Re₂Zr₄N (Fd3̄m) / DFT (r2SCAN) / bulk modulus: 194 GPa
AlGdEuO₄ (I4mm) / DFT (r2SCAN) / magnetic moment: 0.00 μB/atom
Bi₂InTe (P4/mmm), (100) slab / r²SCAN+rVV10 / surface energy: 0.37 J/m2
IrErGe₂ (Immm), (001) slab / DFT (r2SCAN) / surface energy: 1.33 J/m2
La₈Ge₅S (I4̄) / DFT (r2SCAN) / density: 6.23 g/cm³ / energy above competing phases: 39 meV/atom / cohesive energy: 4.96 eV/atom / states at Fermi level: 1.01 per eV per atom
Zr₈Mg (I4/mmm) / DFT (r2SCAN) / volume: 23.2 Å³/atom
CaCd2S3 (Imm2) / strained cells' stresses (r²SCAN+rVV10) / longitudinal modulus, as AMSET was given it: 68 GPa
B-type lutetia / hybrid DFT (HSE06) / volume: 13.0 Å³/atom [lab value: Lu2O3 (I213): volume = 14.02 Å³/atom (diffraction)]
Ga₉Ru₃Y₂ (Cmcm) / DFT (r2SCAN) / volume: 16.6 Å³/atom
Cd2Sn2AsP3 (C2), temperature: 300 / DFT-PBEsol / lattice thermal conductivity in its best direction at 300 K by the Boltzmann equation in PBEsol: 12.60 W/(m K) / mean lattice thermal conductivity with one isotope of each element at 300 K by the Boltzmann equation in PBEsol: 12.23 W/(m K) / share of the heat-carrying phonons' scattering that is by four-phonon collisions at 300 K by the Boltzmann equation in PBEsol: 20.4 % / free path beyond which half of the heat is carried at 300 K by the Boltzmann equation in PBEsol: 344.1 nm / lattice thermal conductivity along a at 300 K by the Boltzmann equation in PBEsol: 12.05 W/(m K) / lattice thermal conductivity along b at 300 K by the Boltzmann equation in PBEsol: 11.19 W/(m K)
silver bismuth telluride (R3̄m) / r²SCAN+rVV10 / shear modulus: 21 GPa / Young's modulus: 57 GPa
NaSr3RuO6 (R-3c) / hybrid DFT (HSE06) / birefringence at 193 nm on HSE06's bands: 0.081 / refractive index at 193 nm on HSE06's bands: 2.32
Ca2ZnN2 (I4/mmm) / DFT (r2SCAN) / bulk modulus: 88 GPa
BeGeN₂ (Pna2₁) / AMSET without the carriers' screening of phonons (r²SCAN's bands fitted to HSE06's, with spin-orbit coupling) / mobility of holes at 900 K by AMSET: 5 cm²/(V s) / peak power factor with holes at 900 K by AMSET: 13.9 μW/(cm K²) / Seebeck coefficient with 10¹⁹ holes per cm³ at 900 K by AMSET: 519 μV/K / peak figure of merit with holes at 900 K for an assumed lattice: 0.75 / mobility of holes at 900 K by AMSET along the second-best axis: 5 cm²/(V s) / rate at which polar phonons scatter holes in the pure crystal at 900 K: 238.1 per ps
Zr3SiO8 (I-42m) / PBE0 / electronic permittivity: 4.33 / lowest optical vibration at Γ: 128 cm⁻¹ / highest vibration at Γ, with the longitudinal shift: 939 cm⁻¹
Cd₄OF₆ (P4₂/nmc) / DFT (r2SCAN) / formation energy: -2.27 eV/atom